{"formula": "chalcopyrite ZnSnP₂", "xc": "r²SCAN", "r²SCAN fraction of the positive part of CTE(300 K) compensated by modes with γ_i < 0 [%]": 8, "r2SCAN full-QHA average linear CTE at room temperature [×10⁻⁶ K⁻¹]": 6.4, "maximum coefficient of linear thermal expansion in any direction at room temperature (r2SCAN) [×10⁻⁶ K⁻¹]": 6.4, "min. directional CLTE (r2SCAN, 300 K) [×10⁻⁶ K⁻¹]": 6.1, "coefficient of linear thermal expansion α along the lowest-expansion axis (300 K, r²SCAN) [×10⁻⁶ K⁻¹]": 6.1}
{"formula": "MgCrFe2B4", "sg": "Pmmm", "xc": "GGA-PBEsol", "maximum local magnetic moment [μ_B]": 1.05, "saturation magnetization [T]": 0.00, "absolute DOS spin polarization at E_F [%]": 0.00, "energy change from FM to the most stable non-FM ordering [meV per magnetic atom]": -9}
{"formula": "polar orthorhombic HfO₂", "sg": "Pca2₁", "case": "gap: G0W0, wavelength: 532, thickness: 500", "observed": "HfO2 (phase not stated): refractive index = 1.95 (infrared)", "xc": "r²SCAN with independent particles and G0W0's gap, at long wavelengths", "long-wavelength refractive index (IPA)": 2.06, "long-wavelength birefringence in the independent-particle approximation": 0.046}
{"formula": "CaCuSF", "sg": "P4/nmm", "xc": "full matrix elements in PBEsol, on HSE06's bands", "μ_e from full e–ph matrix elements [cm² V⁻¹ s⁻¹]": 84}
{"formula": "Mg3ZnTe4", "sg": "I-42m", "xc": "r²SCAN with the gap of HSE06, with independent particles", "largest principal refractive index in the long-wavelength limit": 2.37, "WDD single-effective-oscillator energy E_o [eV]": 5.5}
{"formula": "Cd₄BeTe₅", "sg": "I-4", "xc": "B3LYP", "magnetization M [μ_B/atom]": 0.00}
{"formula": "SrV₂O₆", "sg": "Pbcn", "xc": "derived from AMSET without the carriers' screening of phonons (r²SCAN's bands fitted to HSE06's, with spin-orbit coupling), and from the phonons' Boltzmann equation (r²SCAN)", "maximum n-type thermoelectric figure of merit at 900 K (κ_L scaled from 300 K)": 0.1195}
{"formula": "Cu₂ZnSnTe₃Se", "sg": "Cm", "xc": "Boltzmann equation in r²SCAN", "fractional contribution of intermode tunnelling to κ_ph at room temperature from the phonon Boltzmann equation in r2SCAN [%]": 1.25, "r2SCAN average phonon linewidth-to-frequency ratio at room temperature [%]": 1.5}
{"formula": "tetragonal Y₂Ge₂O₇(2 0 1) surface", "xc": "r²SCAN", "remark": "perhaps lowered by a distortion", "specific surface energy [J/m^2]": 1.38}
{"formula": "delta-K₃AlF₆", "xc": "a fit to the RPA's screening (on r²SCAN's bands)", "screening wavenumber [Å⁻¹]": 1.47}
{"formula": "CaZrTi₂O₇", "sg": "P-1", "xc": "r²SCAN", "calculated band gap [eV]": 3.43}
{"formula": "AgAlSeS", "sg": "I2₁2₁2₁", "xc": "HSE", "formation energy per atom [eV/atom]": -0.83}
{"formula": "TiW3P4", "sg": "Pm", "xc": "GGA-PBEsol", "formation energy per atom [eV/atom]": -0.68}
{"formula": "CaOsO3", "sg": "Pnma", "xc": "r²SCAN", "crystal density [g/cm³]": 8.05, "energy above the lowest-energy combination of other phases [meV/atom]": 86, "cohesive energy [eV/atom]": 5.71, "density of states at the Fermi level [per eV per atom]": 0.30}
{"formula": "chalcopyrite ZnSiAs₂", "xc": "derived from AMSET without the carriers' screening of phonons (r²SCAN's bands fitted to HSE06's, with spin-orbit coupling), and from the phonons' Boltzmann equation (r²SCAN)", "maximum n-type thermoelectric figure of merit at 600 K (κ_L scaled from 300 K)": 0.308}
{"formula": "Li₄Ca₃Si₂N₆", "sg": "C2/m", "xc": "r²SCAN", "largest eigenvalue of κ_lat (r2SCAN, phonon BTE, T = 300 K) [W/mK]": 5.04}
{"formula": "ilmenite CdSnO₃(0001) surface", "xc": "r²SCAN", "specific surface energy [J/m^2]": 0.70}
{"formula": "Ba₄Zr₃O₁₀", "sg": "I4/mmm", "xc": "an optimally tuned hybrid with spin-orbit coupling", "calculated band gap [eV]": 5.31}
{"formula": "MgAl₇", "sg": "Fm-3m", "xc": "DFT-LDA", "V/N [Å³/atom]": 16.4}
{"formula": "HgSi₈S", "sg": "R3m", "xc": "r²SCAN+rVV10", "magnetization M [μ_B/atom]": 0.00}
{"formula": "GdFe₄B", "sg": "P6/mmm", "xc": "r²SCAN", "calculated band gap [eV]": 0.00}
{"formula": "tetragonal Sr₂MgWO₆", "case": "temperature: 300", "xc": "HSE", "c-axis lattice thermal conductivity at room temperature from the Boltzmann transport equation with HSE06 [W/mK]": 2.52}
{"formula": "CrAsS₃", "sg": "C2/m", "case": "element: Cr", "xc": "r²SCAN+U+V", "mean Hubbard parameter U from r2SCAN linear-response calculations [eV]": 6.07, "average metal–ligand intersite Hubbard V from linear response (r2SCAN) [eV]": 0.57}
{"formula": "P₂S₃(3 0 1) surface", "sg": "Pnma", "xc": "r²SCAN+rVV10", "remark": "perhaps lowered by a distortion", "specific surface energy [J/m^2]": 0.21}
{"formula": "BaPd₂S₃", "sg": "P2₁/m", "xc": "r²SCAN+rVV10", "V/N [Å³/atom]": 23.5}
{"formula": "CuBe₂GaTe₄(1 0 2) surface", "sg": "I-4", "xc": "r²SCAN", "specific surface energy [J/m^2]": 0.41}
{"formula": "LuMgAg", "sg": "P-62m", "xc": "the Boltzmann equation for a metal (on r²SCAN's electron-phonon coupling, with PBEsol's spin-orbit correction)", "r2SCAN electron mean free path at room temperature, including any spin-orbit correction [nm]": 5.9, "ρ_ph(300 K) from r2SCAN with any SOC correction [μΩ cm]": 26.60, "r2SCAN square-wire resistivity ρ (w = 8 nm, T = 300 K, any SOC correction included) [μΩ cm]": 24.5, "Drude relaxation time at room temperature [fs]": 9.4, "resistivity along the most resistive direction divided by that along the least resistive (r²SCAN, any spin-orbit correction included)": 1.77, "r2SCAN electron-phonon resistivity at room temperature in the lowest-resistivity direction, including any SOC correction [μΩ cm]": 18.89}
{"formula": "Ag₃Ga₃SiS₈", "sg": "P-4", "xc": "HSE", "calculated direct gap E_g^dir [eV]": 2.89, "crystal density [g/cm³]": 4.10, "energy above the lowest-energy combination of other phases [meV/atom]": 7}
{"formula": "Y₆RhS₅", "sg": "C2/m", "xc": "r²SCAN", "crystal density [g/cm³]": 5.07, "energy above the lowest-energy combination of other phases [meV/atom]": 3, "cohesive energy [eV/atom]": 5.77, "density of states at the Fermi level [per eV per atom]": 0.54}
{"formula": "Zr₃ZnO", "sg": "Cmcm", "xc": "r²SCAN", "α²F-weighted log-average phonon energy from r2SCAN [meV]": 17.4, "London magnetic penetration depth of the defect-free crystal from r2SCAN [nm]": 70, "coherence length ξ of the defect-free superconductor calculated with the r2SCAN functional [nm]": 249, "Fermi-surface variation of the superconducting energy gap Δ calculated with r2SCAN [%]": 30, "electron–phonon coupling constant times mean square phonon energy in r2SCAN [meV²]": 229}
{"formula": "Li2CdGeS4", "sg": "Pmn21", "observed": "band gap = 3.1 eV (powder, diffuse reflectance)", "xc": "G0W0 with the Wannier-Mott model (from r²SCAN)", "remark": "with the binding by the Wannier-Mott model", "calculated optical gap E_opt from G_0W_0 plus the Bethe-Salpeter equation [eV]": 3.94, "lowest G₀W₀-BSE excitation energy at Q = 0 [eV]": 3.94}
{"formula": "Co₃GaGe₂", "sg": "P6/mmm", "case": "pair: Ga Ge", "xc": "PET-OMATPES, in a cluster expansion on structures that the potential relaxed and DFT didn't", "remark": "or higher", "complete disordering temperature (MLIP-based cluster expansion) [K]": 4000}